Calculated properties

According to rVV10, a 2D slab of Sb6SSe4Te4 (Cm, #8) (layer number N = 1) has a calculated energy gap of 0.67 eV.
At the PW91 level, a (001) slab of Na (Pm-3n, #223) (4.1 Å slab) shows a calculated energy gap of 0.00 eV. In the lab, bulk Na (phase not stated) shows a band gap of 0 eV (a metal, no gap).
According to PBE+D3, a (10-10) slab of SiC (P6_3/mmc, #194) (4.9 Å slab) (remark: doubtful: the gap is so narrow that the bands may be crossed or inverted) has a calculated energy gap of 0.09 eV. When bulk SiC (6H, P63mc) is measured, the band gap is 3.0 eV (298 K).
According to DFT (PBE), a (010) slab of IrPtGeSi (P2_1/m, #11) (5.5 Å slab) has a calculated energy gap of 0.00 eV.
According to r2SCAN0, Mg2Sc2AlGaO8 (Pm) has a calculated energy gap of 6.79 eV.
According to DFT-LDA, a 2D slab of ordered ZrNCl0.5Br0.5 (R3m, #160) (layer number N = 1) has a calculated energy gap of 1.74 eV.
According to PBE0@PBE, rock-salt AgBr (Fm-3m) has a calculated energy gap of 2.67 eV. When it is measured, the band gap is 2.71 eV (single crystal, indirect, cryogenic temperature).
At the HSE06@PBE level, the (10-10) surface of wurtzite GaSb (P63mc) (3.7 Å film) shows a calculated energy gap of 1.80 eV. Experimentally, GaSb (P63mc) has a band gap of 0.84 eV (nanostructure, monochromated valence EELS onset).
According to rev-vdW-DF2, a 2D slab of ordered Hf0.5Zr0.5NCl (C2/m, #12) (2-layer-thick film) has a calculated energy gap of 2.04 eV.
According to HSE06@PBE, the (11-20) surface of GeSi2 (P-3m1) (7.8 Å film, hydrogen-capped) has a calculated energy gap of 1.83 eV.
At the DFT (PBE) level, ordered Hf0.5Zr0.5O2 (I-4m2, #119) shows a calculated energy gap of 4.04 eV.
At the HSE06@PBE level, CaZrS3 (Pnma, #62) shows a calculated energy gap of 1.48 eV.